Calculated properties

crystal, space group, system, functional, remark, result, observed
BaHg₂In, Fm-3m, -, DFT (r2SCAN), -, volume 29 Å³ per atom, -
CsCuNpS₃, Cmcm, -, DFT (r2SCAN), -, volume 27 Å³ per atom, "volume 25.55 Å³/atom (100 K, diffraction)"
CsNaPtSb₂, Cmcm, -, hybrid DFT (HSE06), -, calculated least direct gap 1.16 eV, -
Li2VTe2O9, P-1, -, r²SCAN+U, -, density 4.70 g/cm³, -
Au₄BaPbS₄, C2, -, hybrid DFT (HSE06), -, calculated least direct gap 2.75 eV, -
LiNa₂Sb, P6₃/mmc, -, hybrid DFT (HSE06), -, calculated band gap 1.3 eV, -
Ba₂PdTe₂, Ibam, -, DFT (PBE), -, volume 36 Å³ per atom, -
Au₃Sn, Pmmn, -, DFT (r2SCAN), -, net moment 0.0 μB per atom, -
Ac2MnFeO6, P-1, transition: Curie, PBE+U linear response, -, Curie-Weiss temperature by linear response 582 K; magnon bandwidth by linear response 179 meV; spin-wave stiffness by linear response 214 meV Å², -
Cu₂Li₄S₃, P2/c, spin-restricted, DFT (r2SCAN), -, volume 17 Å³ per atom, -
F₆GePb, R-3, -, "r²SCAN, harmonic", -, "lowest optical phonon at Γ (negative if imaginary) by r2SCAN -4 cm⁻¹; highest phonon at Γ without the LO shift by r2SCAN 627 cm⁻¹; lowest phonon among the waves that double the cell (negative if imaginary) by r2SCAN -16 cm⁻¹; most imaginary phonon (negative, or 0 if there is none) by r2SCAN -16 cm⁻¹; top of the phonon spectrum by r2SCAN 656 cm⁻¹", -
CsTl4F5, R-3m, -, hybrid DFT (HSE06), -, calculated least direct gap 3.64 eV; density 7.34 g/cm³, -
O₁₆Rb₄Si₃Ti₄, P-43m, -, DFT (r2SCAN), -, calculated band gap 3.3 eV, -
Co₃FeMn, C2/m, -, DFT (r2SCAN), -, density 8.26 g/cm³; cohesive energy 4.60 eV/atom; states at Fermi level 0.29 per eV per atom, -
LiMnP, P4/nmm, -, r²SCAN+rVV10, -, volume 16 Å³ per atom, -
F₄Lu₂S, R-3m, -, hybrid DFT (HSE06), -, calculated band gap 5.2 eV, -
Be₄Ca₃N₁₀, P4, -, DFT (PBE), -, volume 12 Å³ per atom, -
BaO₆Te₂, Cmcm, -, DFT (PBE), -, density 5.85 g/cm³; energy above competing phases 109 meV/atom; cohesive energy 4.23 eV/atom, -
NiSr, P6₃/mmc, -, DFT (r2SCAN), -, shear modulus 15 GPa; Young's modulus 38 GPa, -
CaBe2N2, I4/mcm, -, r²SCAN+rVV10, -, net moment 0.0 μB per atom, -
CoH₃O₆Te, P6₃, -, r²SCAN+rVV10, -, calculated least direct gap 2.44 eV, -
F₆LiMgV, P4₂nm, element: Li, r²SCAN+U, -, energy above rivals once emptied of Li 35 meV per atom, -
Cs₂NbTe₃, C2/m, -, DFT (PBE), -, energy of formation -0.8 eV per atom, -
YAl2Ge, P4/mmm, -, DFT (r2SCAN), -, volume 19 Å³ per atom, -
O₁₀Pr₂RaW₂, Ccce, -, DFT (r2SCAN), 4f moments left out, net moment 0.0 μB per atom, -
orthorhombic lithium thiogallate, -, wavelength: 2090, "at 2090 nm, r²SCAN carried to HSE06's gap by Miller's rule", -, largest phase-matched effective d at 2090 nm 3.81 pm/V; phase-matched d²/n³ at 2090 nm 1.608 pm²/V²; powder's d at 2090 nm 3.93 pm/V; largest d for like polarisations at 2090 nm 7.71 pm/V, -
BC₈N, Imm2, -, r²SCANh, -, volume 6 Å³ per atom, -
Ca₁₃Zn₆, Im-3, spin-restricted, DFT (r2SCAN), -, density 2.42 g/cm³; cohesive energy 2.01 eV/atom; states at Fermi level 0.76 per eV per atom, -
Ca₂CuSb₃Zn₂, P6₃mc, -, hybrid DFT (HSE06), -, calculated band gap 0.1 eV, -
Ag₅MnO₂, R-3m, -, DFT (r2SCAN), -, net moment 0.0 μB per atom, -
HfPd₂Rh, P4/mmm, -, DFT (r2SCAN), -, bulk modulus 209 GPa, -
Be₂C₂Sc, P6₃/mmc, -, DFT (r2SCAN), -, energy of formation -0.3 eV per atom, -